First-principles data

lizardite-type Co3Si2O5(OH)4 (P31m) was studied in r²SCAN, where its volume equals 10.0 Å³ per atom.
Al4 F17 Na5 (Imm2) was studied in r²SCAN, where its total magnetic moment per atom equals 0.00 μ_B/atom.
Within r²SCAN, Mn1 N4 Sc2 Ta1 (Cmcm) is found to have a max. atomic moment of 3.18 μB, a saturation magnetisation μ_0M_s of 0.00 T, an absolute spin polarisation at the Fermi level of 0.0 % and an energetic preference for ferromagnetism over the lowest-lying alternative ordering of -113 meV per magnetic atom.
Li1 Mo4 S8 (R3m) was studied in r²SCAN, where its calculated bandgap energy equals 0.00 eV.
Within r²SCAN, K2NiSn3As4 (P-3m1) is found to have a formation energy from the elements of -0.35 eV per atom.
Within PBE, K3 Ta1 Te4 (Cmc21) is found to have a calculated minimum direct band gap of 1.34 eV.
Be5 Ni4 Ti3 (C2/m) was studied in r²SCAN, where its ρ equals 5.40 g/cm^3, its cohesive energy (E_coh) equals 4.67 eV per atom and its DOS at EF equals 0.72 per eV per atom.
Within DD-r2SCANH with spin-orbit coupling, Cs3 F2 O6 Tl1 V2 (P-3m1) is found to have a calculated bandgap energy of 5.96 eV.
Within HSE06, I1 Lu1 O4 (C2/m) is found to have a total magnetic moment per atom of 0.00 μ_B/atom.
Within a test of r2SCAN's magnetic order (no splitting calculated), As2 Cu3 O8 (P-1) is found to have an average altermagnetic spin splitting (HSE06) of 0.000 eV.
Cs2CdI2Cl2 (I4/mmm) was studied in r²SCAN, where its volume equals 39.5 Å³ per atom.
Br1 I1 Pt1 (P21/c) was studied in r2SCAN+D4, where its formation energy from the elements equals -0.23 eV per atom.
TmPt (Pm-3m) was studied in PBE, where its volume equals 20.5 Å³ per atom.
As3 Cu6 Na1 (P-31m) was studied in r²SCAN, where its calculated bandgap energy equals 0.00 eV.
Cu3 K1 Na2 Te3 (P4/nmm) was studied in r2SCAN+rVV10, where its ρ equals 5.17 g/cm^3, its E_hull (compound itself excluded from the hull) equals 62 meV atom⁻¹ and its cohesive energy (E_coh) equals 3.14 eV per atom.
Ag1 As1 In2 Se2 (I-4m2) was studied in r2SCAN+rVV10, where its total magnetic moment per atom equals 0.00 μ_B/atom.
KAg4F4 (Cmmm) (no spin) was studied in r²SCAN, where its formation energy from the elements equals -1.45 eV per atom.
Within HSE06, In2BrCl (Amm2) is found to have a calculated bandgap energy of 1.29 eV.
Within r²SCAN, wurtzite InP (P63mc) is found to have a calculated minimum direct band gap of 1.07 eV. In experiments on InP (P63mc), the band gap is 1.42 eV (nanostructure, 300 K, photoluminescence).
Within HSEsol, ordered Mg0.75Cd0.25S (I-42m) is found to have a calculated minimum direct band gap of 3.75 eV, a ρ of 2.84 g/cm^3 and an E_hull (compound itself excluded from the hull) of 47 meV atom⁻¹.
pyrochlore WO3 was studied in r²SCAN, where its volume equals 16.8 Å³ per atom. Experiment gives WO3 (P21/c) a volume of 13.22 Å³/atom (diffraction).
Within PBE, B2 Fe2 Sc1 (I4/mmm) is found to have a ρ of 5.68 g/cm^3, an E_hull (compound itself excluded from the hull) of -6 meV atom⁻¹, a cohesive energy (E_coh) of 5.83 eV per atom and a DOS at EF of 0.53 per eV per atom.
Within rev-vdW-DF2, In1 Sb1 Se6 Si2 (R3) is found to have a total magnetic moment per atom of 0.00 μ_B/atom.
Bi2 O2 S1 (Pnnm) was studied in PBE, where its ρ equals 8.56 g/cm^3, its E_hull (compound itself excluded from the hull) equals -11 meV atom⁻¹ and its cohesive energy (E_coh) equals 3.81 eV per atom.